Compound & Space group & Case & Theory & Remark & Result & observed \\
\hline
LaCoGa6 & P4/mmm & - & PET-OMat-S (machine-learned potential) & - & bulk modulus B_0 78 GPa & - \\
NbWCoCu & Pmm2 & - & HSE06 & - & calculated band gap 0.00 eV & - \\
WTi2IrO8 & Cmm2 & +1.5% [001] uniaxial strain & WC & - & DOS within ~0.4 eV of E_F 0.276 states/eV per atom & - \\
MgMoN2 & P63mc & - & SCAN & - & volume 10.7 Å^3/atom & MgMoN2 (P63/mmc): volume = 9.68 Å³/atom (298 K, diffraction) \\
KScS2 & P63/mmc & - & r²SCAN+D3(BJ)+SOC & - & volume 22.5 Å^3/atom & KScS2 (R-3m): volume = 22.76 Å³/atom (292 K, diffraction) \\
AgYS2 & R3m & - & HSE06 & - & calculated direct gap E_g,dir 3.345 eV; harmonic average of the effective mass of holes over crystal directions 0.566 m_0; median optical excitation energy 6.811 eV & - \\
ordered CoAl0.5In0.5 & P-3m1 & - & PBEsol & - & formation energy per atom -0.21 eV/atom & - \\
HfZrIr2Co2In2 & P-4m2 & - & r2SCAN & - & DOS within ~0.2 eV of E_F 0.321 states/eV per atom; spin polarization near the Fermi level 74.58 %; G_VRH 75.74 GPa; isotropic Young's modulus in the Voigt–Reuss–Hill (VRH) scheme 198.7 GPa; single-crystal elastic constant C11 293.8 GPa; single-crystal elastic constant C12 91.98 GPa & - \\
SbGaCl6 & R-3 & - & optB88-vdW & - & calculated band gap 1.93 eV & - \\
InGa2 & I4/mmm & +2% [100] uniaxial strain & MS-B86bl & doubtful: the k-mesh, or the interpolation on it, may be too coarse & DOS within ~0.2 eV of E_F 0.372 states/eV per atom; Fermi velocity averaged over the Fermi surface 12.25 10⁵ m/s & - \\
Al5SeS4 & Immm & - & r2SCAN & - & volume 17.8 Å^3/atom & - \\
ScNiGa & P-62m & -3% uniaxial strain along [1-100] & PBEsol & - & volume 15.0 Å^3/atom & - \\
Ti3Au3Zn3Al2Ga & P-1 & - & PBEsol & - & formation energy per atom -0.41 eV/atom & - \\
ferroelectric LiTaO3 & R3c & - & LDA & doubtful: it includes the strain energy of another functional's geometry & formation energy per atom -3.03 eV/atom & formation enthalpy = -1416 kJ/mol (rhombohedral, powder, 298 K, oxide melt solution calorimetry with thermochemical cycle) \\
Cu3InS6 & Cmmm & - & HSE06 & - & calculated band gap 0.00 eV & - \\
Nb11Ta & Cmmm & - & PBEsol & - & DOS within ~0.4 eV of E_F 1.390 states/eV per atom & - \\